First-principles data

- Zr2PtPdGa2 (space group P-6m2): SevenNet-l3i5 (machine-learned potential) lowest ω_opt(Γ) (< 0 if imaginary) -34.43 cm^-1
- Ba4O10Ti3 (space group I4/mmm, #139): MACE-MPA-0 (machine-learned potential) lowest ω_opt(Γ) (< 0 if imaginary) -220.8 cm^-1
- Mo4Nb (space group I4/m): PET-OMat-S (machine-learned potential) lowest ω_opt(Γ) (< 0 if imaginary) 158.8 cm^-1
- AgBa6Mg (space group I4/mmm, #139): HSE03 lowest ω_opt(Γ) (< 0 if imaginary) 32.98 cm^-1
- CuNbPtW (space group Pmm2, #25): DFT-PBEsol lowest ω_opt(Γ) (< 0 if imaginary) 61.78 cm^-1
- Fe3Ti5 (space group Cmmm, #65): MACE-MPA-0 (machine-learned potential) lowest ω_opt(Γ) (< 0 if imaginary) 156.6 cm^-1
- BrF2K (space group R-3m, #166): vdW-DF-cx lowest ω_opt(Γ) (< 0 if imaginary) 104.6 cm^-1
- Hf5N3Si2 (space group R-3m, #166): PET-OMat-S (machine-learned potential) lowest ω_opt(Γ) (< 0 if imaginary) 55.70 cm^-1
- CrPb4S2Te3 (space group I4mm): PET-OMat-S (machine-learned potential) lowest ω_opt(Γ) (< 0 if imaginary) -46.69 cm^-1
- C10H10AuN2Te8 (space group P-1, #2): rVV10 lowest ω_opt(Γ) (< 0 if imaginary) 14.62 cm^-1
- LaScO3 (lanthanum scandate) (space group P3m1, #156), keeping the LaYO3 lattice: DFT-PBEsol lowest ω_opt(Γ) (< 0 if imaginary) 115.8 cm^-1, average high-frequency dielectric constant 4.957, static refractive index n(0) averaged over directions 2.227, birefringence (ne − no) -0.041 [expt.: LaScO3 (Pnma): refractive index = 2.15 (film, ellipsometry at 400 nm)]
- C9H7As3 (space group P-1, #2), at 1 GPa: rVV10 lowest ω_opt(Γ) (< 0 if imaginary) 29.60 cm^-1